Simulation summary

Calculations on TiPdGe (#189) (uniaxial [1-100] strain of -1%) with r²SCAN yield a calculated band-gap energy of 0.00 eV.
With HISS, we obtain for Li<sub>3</sub>TaNb<sub>2</sub>Co<sub>3</sub>Al<sub>3</sub> (#9) a calculated band-gap energy of 0.72 eV.
With revTPSS, we obtain for fct FePt (sheared by +3% between the [110] and [001] axes) a calculated band-gap energy of 0.00 eV.
With PBEsol+DMFT, we obtain for Fe<sub>5</sub>Ir (#38) a calculated band-gap energy of 0.00 eV.
Calculations on Sc3RuRh2Ga3 (P-62m) with MS-B86bl yield a calculated band-gap energy of 0.00 eV.
Calculations on V2Pt3S3Se7 (P3m1) with vdW-DF-C09 yield a calculated band-gap energy of 0.00 eV.
Calculations on MgY<sub>2</sub>Se<sub>4</sub> (#82) with GGA-PBEsol yield a calculated band-gap energy of 2.26 eV.
With HSE, we obtain for ZrTa<sub>2</sub>Se<sub>4</sub>Te<sub>2</sub> (#156) (constrained to the ZrPt<sub>2</sub>Se<sub>4</sub>Te<sub>2</sub> lattice) a calculated band-gap energy of 0.00 eV.
Calculations on LaCoGeN (#129) with HSE yield a calculated band-gap energy of 0.00 eV.
With HSEsol, we obtain for Li7Mg5Ni4Ag2 (Cm) (+1% biaxial strain in the (001) plane, other dimensions held) a calculated band-gap energy of 0.00 eV.
Calculations on Zn<sub>2</sub>Si<sub>2</sub>As<sub>3</sub>Sb (#5) with HSE yield a calculated band-gap energy of 1.40 eV.
With MS-PBEl, we obtain for InAl<sub>4</sub>N<sub>2</sub>As<sub>3</sub> (#119) a calculated band-gap energy of 0.00 eV.
With HSE, we obtain for Mn<sub>3</sub>Al<sub>2</sub>Si (#65) a calculated band-gap energy of 0.00 eV.
Calculations on PbFe<sub>4</sub>As<sub>10</sub>O<sub>22</sub> (#2) (+1% biaxial strain parallel to (001), zero out-of-plane strain) with HISS (remark: not the ground state) yield a calculated band-gap energy of 3.16 eV.
With HSE, we obtain for Zn<sub>3</sub>Ga<sub>3</sub>Si<sub>2</sub>TaO<sub>14</sub> (#150) a calculated band-gap energy of 4.44 eV.
With HSE03, we obtain for pyrochlore Sc<sub>2</sub>Si<sub>2</sub>O<sub>7</sub> (sheared by +4.5% between the [001] and [110] axes) a calculated band-gap energy of 5.24 eV.
With LAK, we obtain for Ta4TiAl3 (Fmmm) a calculated band-gap energy of 0.00 eV.
Calculations on CF<sub>4</sub> phase II (P = 8 GPa) with CAM-B3LYP yield a calculated band-gap energy of 16.27 eV.
With r2SCAN0, we obtain for SnSi4O9 (C2) a calculated band-gap energy of 5.41 eV.
With HSEsol, we obtain for Hg<sub>3</sub>ZnS<sub>4</sub> (#215) (P-43m atomic arrangement) a calculated band-gap energy of 0.90 eV.
Calculations on CsLiOsO<sub>4</sub> (#82) with SOGGA11-X yield a calculated band-gap energy of 4.10 eV.
Calculations on ScKFr2Cl6 (Fm-3m) (on the lattice of Fr2KAlCl6) with TPSSh yield a calculated band-gap energy of 5.27 eV.
Calculations on AgIn4 (R-3m) with r²SCAN yield a calculated band-gap energy of 0.00 eV.
Calculations on K<sub>4</sub>ThO<sub>4</sub> (#12) with HSE yield a calculated band-gap energy of 2.55 eV.
Calculations on Mg<sub>3</sub>Y<sub>4</sub>Sn (#166) (uniaxial [11-20] strain of -2.4%) with GGA-PBEsol yield a calculated band-gap energy of 0.00 eV.
Calculations on MnSeO<sub>4</sub> (#63) ((001)-plane biaxial strain: -0.75%) with r²SCAN (remark: doubtful) yield a calculated band-gap energy of 1.12 eV.
With HSE, we obtain for SnHgCu2Te4 (I-42m) (-1.5% biaxial strain in the (100) plane) a calculated band-gap energy of 0.33 eV.
With HSE, we obtain for GaAlPAs (P3m1) (+3% biaxial strain in the (0001) plane, other dimensions held) a calculated band-gap energy of 1.59 eV.
In experiments on BaZrO3 (Pm-3m), the band gap is 5.3 eV (cubic perovskite). Calculations on cubic BaZrO<sub>3</sub> with HISS yield a calculated band-gap energy of 5.55 eV.
In the lab, Zr (P63/mmc) shows a band gap of 0 eV (a metal, no gap). Calculations on Zr (Fm-3m) with DFT-LDA yield a calculated band-gap energy of 0.00 eV.
With RS-DDH, we obtain for RbBaP (#216) (constrained to the KBaP lattice) a calculated band-gap energy of 1.87 eV.
With HSE, we obtain for WOBr4 (I4) (-2.25% biaxial strain in the (001) plane, other dimensions held) a calculated band-gap energy of 1.70 eV.